Simulation summary

* In2GeSiO7 in Cm, -3% biaxial strain in the (001) plane: DFT-PBEsol average volume per atom 12 A^3/atom
* intermetallic Hf₅Ga₃ in P6₃/mcm, +2.4% (0001) biaxial strain: PET-MAD-S 1.6 (machine-learned potential) strain energy 17.11 meV/atom, mean in-plane stress (negative in compression) 5.559 GPa
* Ga4PAs2Sb in Cm: DFT-PBEsol (remark: without LO-TO splitting) highest phonon wavenumber at q = 0 (without LO–TO splitting) 345 1/cm
* Ba1 Cl1 Ge1 Hf1 in R3m: PW91 (remark: doubtful: it includes the strain energy of another functional's geometry) E_f -0.8 eV per atom
* SiGe in Pmma, +1% biaxial strain in the (001) plane: Tersoff (force field) lowest q = 0 optical phonon frequency ν_opt (minus sign if imaginary) 177.8 1/cm
* intermetallic FePt₂Au in P4/mmm: MACE-MPA-0 (machine-learned potential) (remark: not the ground state) Hill shear modulus 69.61 GPa, modulus of elasticity (Hill average) 187.3 GPa, C11 262.8 GPa, C12 169.4 GPa, C13 169.1 GPa, C33 281.6 GPa
* Nb1 O4 S2 Sr2 Zr1 in I4/m: MACE-MPA-0 (machine-learned potential) lowest q = 0 optical phonon frequency ν_opt (minus sign if imaginary) -116.4 1/cm
* M'-YTaO4 in P2/c: MACE-MPA-0 (machine-learned potential) average volume per atom 13 A^3/atom [expt.: volume = 12.25 Å³/atom (diffraction)]
* intermetallic WNi in P4/mmm, +0.8% (001) biaxial strain: DFT-r2SCAN strain along the (001) plane normal -0.870 %
* β-quartz SiO₂, +0.5% uniaxial strain parallel to [112̄0]: DFT-r2SCAN strain energy 0.107 meV/atom, uniaxial stress (tension positive) 0.658 GPa
* intermetallic FePtPdNi in R3m, +1% (101̄0) biaxial strain: EAM (force field) strain energy 1.872 meV/atom, mean in-plane stress (negative in compression) 2.254 GPa
* C15 TaV₂ in Fd3̄m, in the unit cell of HfV₂: RPBE density of states within about 0.2 eV of the Fermi energy 1.564 states/eV per atom
* Ge1 N4 Si1 Zn2 in P2₁: DFT-PBE a 5.398 Å, b-axis lattice constant 5.152 Å, lattice parameter c 6.406 Å, mass per unit volume 5.359 g cm⁻³, mean distance to the closest neighbouring atom 1.856 Å, lattice angle β of the conventional cell 90.27 °
* vanadium sulfide (VS₂), two-dimensional crystal: MS2 E_vac − E_CBM 5.9 eV
* intermetallic CoPtCu in P3m1, -0.8% (0001) biaxial strain: DFT-PBEsol density of states within about 0.2 eV of the Fermi energy 0.896 states/eV per atom, mean Fermi speed 3.797 10⁵ m/s, spin polarisation of the electronic states near the Fermi level -62.12 %, maximum local spin moment 1.749 μ_B, strain energy 2.502 meV/atom, mean in-plane stress (negative in compression) -3.702 GPa
* cerium nickel silicide (CeNiSi₂) in Cmcm: DFT-PBE average volume per atom 17 A^3/atom
* ordered Ga₀.₅Al₀.₅P in R3m, +1.5% (0001) biaxial strain: DFT-PBEsol average volume per atom 21 A^3/atom
* ruthenium nickel silicide (RuNi₃Si₄) in R3: WC density of states within about 0.2 eV of the Fermi energy 0.349 states/eV per atom
* Al6PAs3Sb2 in P3m1, at 2 GPa: DFT-r2SCAN conduction-band effective mass 0.18 m0
* manganese gallium selenide (MnGa₂Se₄) in I4̄2m: DFT-r2SCAN (remark: doubtful: it includes the strain energy of another functional's geometry) E_f -0.8 eV per atom
* intermetallic Ta₂Ru₃Co₃ in Pmmm: PBE+rVV10L density of states within about 0.2 eV of the Fermi energy 1.067 states/eV per atom
* titanium tungsten molybdenum silicide (Ti₂WMoSi₄) in Pmm2, +3% (001) biaxial strain: DFT-PBEsol average volume per atom 15 A^3/atom
* rubidium calcium chloride (Rb₃Ca₂Cl₇) in I4/mmm: PET-MAD-S 1.6 (machine-learned potential) average volume per atom 32 A^3/atom
* intermetallic IrCo₂ in P3̄m1, +1.6% (0001) biaxial strain: SevenNet-l3i5 (machine-learned potential) average volume per atom 13 A^3/atom
* intermetallic Ir₄Cd in R3̄m, -0.75% (0001) biaxial strain: LAK density of states within about 0.2 eV of the Fermi energy 0.850 states/eV per atom
* CrAlF5 in Immm: DFT-PBEsol mass per unit volume 3.473 g cm⁻³, mean distance to the closest neighbouring atom 1.820 Å, a 3.609 Å, b-axis lattice constant 6.194 Å, lattice parameter c 7.443 Å, average distance from the Cr site to its 2 nearest neighbors 1.929 Å
* tin mercury sulfide (SnHgS₂) in R3m, in the unit cell of PbHgS₂: DFT-PBE computed band gap 0.7 eV
* Ge1 Pd2 Pt2 Si3 in Pm, +2% (001) biaxial strain: DFT-PBEsol computed band gap 0.0 eV
* ordered Sn₀.₁₂₅Si₀.₈₇₅ in P2₁/m, -1.6% uniaxial strain parallel to [001]: MACE-MPA-0 (machine-learned potential) average volume per atom 22 A^3/atom
* β′-MgAg, +0.75% (111) biaxial strain: EAM (force field) average volume per atom 20 A^3/atom [expt.: unstrained MgAg (Pm-3m): volume = 16.85 Å³/atom (diffraction)]
* intermetallic TiNbMo₂ in Fm3̄m: DFT-PBEsol E_f -0.1 eV per atom
* intermetallic CoNi₃Cu₈ in Pm3̄m, -3.6% (110) biaxial strain: EAM (force field) strain energy -5.331 meV/atom, mean in-plane stress (negative in compression) -1.142 GPa